First-principles data

Within PET-OMAD, Reuss's bound at 300 K (on a structure that the potential relaxed and DFT didn't), HfZr2S (P-6m2) is found to have a Reuss-averaged bulk modulus BR at room temperature (ML potential) of 101 GPa.

cubic PaTaRe2 (Fm-3m, #225) was studied in PET-OMat, Reuss's bound at 300 K (on a structure that the potential relaxed and DFT didn't), where its Reuss-averaged bulk modulus BR at room temperature (ML potential) equals 199 GPa.

hexagonal Zr5Sb3P (P6_3/mcm, #193) was studied in a learned potential, Reuss's bound at 300 K, on a structure that the potential relaxed and DFT didn't, where its Reuss-averaged bulk modulus BR at room temperature (ML potential) equals 120.4 GPa.

Within a learned potential, Reuss's bound at 300 K, on a structure that the potential relaxed and DFT didn't, orthorhombic Co8Al3B6 (Cmmm, #65) is found to have a Reuss-averaged bulk modulus BR at room temperature (ML potential) of 210.5 GPa.

Within a learned potential, Reuss's bound at 300 K, on a structure that the potential relaxed and DFT didn't, Nd4Cu3Sb4As4 (P-42m) is found to have a Reuss-averaged bulk modulus BR at room temperature (ML potential) of 77.3 GPa.

Pd2Ga (Pnma) was studied in a learned potential, Reuss's bound at 300 K, on a structure that the potential relaxed and DFT didn't, where its Reuss-averaged bulk modulus BR at room temperature (ML potential) equals 165.9 GPa.

hexagonal MgZn2 (P6/mmm, #191) was studied in a learned potential, Reuss's bound at 300 K, on a structure that the potential relaxed and DFT didn't, where its Reuss-averaged bulk modulus BR at room temperature (ML potential) equals 51.5 GPa. In the lab, MgZn2 (P63/mmc) shows a bulk modulus of 60.2 GPa (single crystal, Hill average of measured single-crystal elastic constants).